Computed values

half-Heusler ZrCoBi, -0.75% [110] uniaxial strain / PET-OMAD-S (machine-learned potential) / atomic volume: 19.2 Å^3/atom
zinc blende SnS / GGA-PBE / atomic volume: 34.6 Å^3/atom; vs experiment: SnS (Pnma): volume = 24.54 Å³/atom (diffraction)
tetragonal Cu₂Ga₃Al₃ in P4̄m2, at 10 GPa / GGA-PBEsol / atomic volume: 13.8 Å^3/atom
monoclinic Ta₃WC₄ in C2/c, -0.8% [100] uniaxial strain / DFT-LDA / atomic volume: 10.6 Å^3/atom
rhombohedral In₂Ga₂AsSb₃ in R3m / revPBE / atomic volume: 32.7 Å^3/atom
Ga3PAs2 in P3m1, -0.75% biaxial strain in the (0001) plane / GGA-PBE / atomic volume: 22.4 Å^3/atom
zircon-type ZrSiO₄ / PET-OMAD-S+D3(BJ) (machine-learned potential) / atomic volume: 10.8 Å^3/atom; vs experiment: volume = 10.93 Å³/atom (diffraction)
orthorhombic Ir₂GeSi in Pmn2₁ / GGA-PBEsol / atomic volume: 14.7 Å^3/atom
trigonal CoAgSn₂ in P3̄m1 / GGA-PBE / atomic volume: 20.7 Å^3/atom
rhombohedral NaVSe₂ in R3̄m / PET-OMat-S (machine-learned potential) / atomic volume: 21.2 Å^3/atom
cubic FeIrMn₂ in Fm3̄m / GGA-PBE / atomic volume: 12.6 Å^3/atom
trigonal Y₅AsSe₃Te₃ in P3m1 / DFT-LDA / atomic volume: 27.3 Å^3/atom
rutile CrO2 in P42/mnm, started as Pnnm / GGA-PBEsol / atomic volume: 9.3 Å^3/atom; vs experiment: volume = 9.50 Å³/atom (diffraction)
orthorhombic Cu₆SnGe in Pmm2 / PET-OMAD-S (machine-learned potential) / atomic volume: 13.0 Å^3/atom
CoCu in P4/nmm / PET-OMat-S (machine-learned potential) / atomic volume: 11.3 Å^3/atom
monoclinic InAlO₃ in Cm / MACE-MPA-0 (machine-learned potential) / atomic volume: 11.8 Å^3/atom
rhombohedral InLiH₂F₂ in R3m, at 8 GPa / GGA-PBEsol / atomic volume: 9.7 Å^3/atom
rhombohedral Hf₃Zr₂N₅ in R3̄m, biaxial ε∥ = +1%, (0001) plane / PET-MAD-S 1.6 (machine-learned potential) / atomic volume: 12.0 Å^3/atom
trigonal GaAlP₂ in P3m1 / SCAN / atomic volume: 20.5 Å^3/atom
Ga3P2N in Cmc21, +2.4% uniaxial strain along [001] / vdW-DF-cx / atomic volume: 17.6 Å^3/atom
trigonal GeBiSb₃Te₇ in P3m1 / DFT-LDA / atomic volume: 30.7 Å^3/atom
tetragonal perovskite PbTiO₃ / PET-OMat-S (machine-learned potential) / atomic volume: 14.0 Å^3/atom; vs experiment: volume = 12.62 Å³/atom (298 K, diffraction)
hexagonal Na₂AgSbO₄ in P6̄m2 / SevenNet-0 (machine-learned potential) / atomic volume: 15.6 Å^3/atom
hexagonal Mn₃Pt in P6₃/mmc, +4.5% [11̄00] uniaxial strain / PET-OMat-S (machine-learned potential) / atomic volume: 12.6 Å^3/atom; vs experiment: unstrained Mn3Pt (Pm-3m): volume = 14.08 Å³/atom (diffraction)
tetragonal Hf₃Zr₂O₁₀ in I4/mmm, biaxial ε∥ = +1.5%, (001) plane / MACE-MPA-0 (machine-learned potential) / atomic volume: 11.4 Å^3/atom
hexagonal Na₃Ca₃NiAs₄ in P6₃mc / GGA-PBE / atomic volume: 24.4 Å^3/atom
orthorhombic GaSBr in Pmmn, -3.6% [010] uniaxial strain / PBE+D3(BJ) / atomic volume: 22.9 Å^3/atom
hexagonal Co₇Ge₄ in P6̄m2, biaxial ε∥ = +0.5%, (0001) plane / DFT-LDA / atomic volume: 11.6 Å^3/atom
monoclinic SnSi₂O₆ in C2 / rigid-ion Morse (force field) / atomic volume: 14.8 Å^3/atom
monoclinic NaLiC₂ in C2/c, biaxial ε∥ = +1.5%, (001) plane / GGA-PBE / atomic volume: 15.3 Å^3/atom
rhombohedral Mg₄Zn₃O₇ in R3m / rigid-ion Morse (force field) / atomic volume: 9.3 Å^3/atom
tetragonal SrFeCO₂ in P4/mmm, biaxial ε∥ = +1.2%, (100) plane / GGA-PBEsol / atomic volume: 11.7 Å^3/atom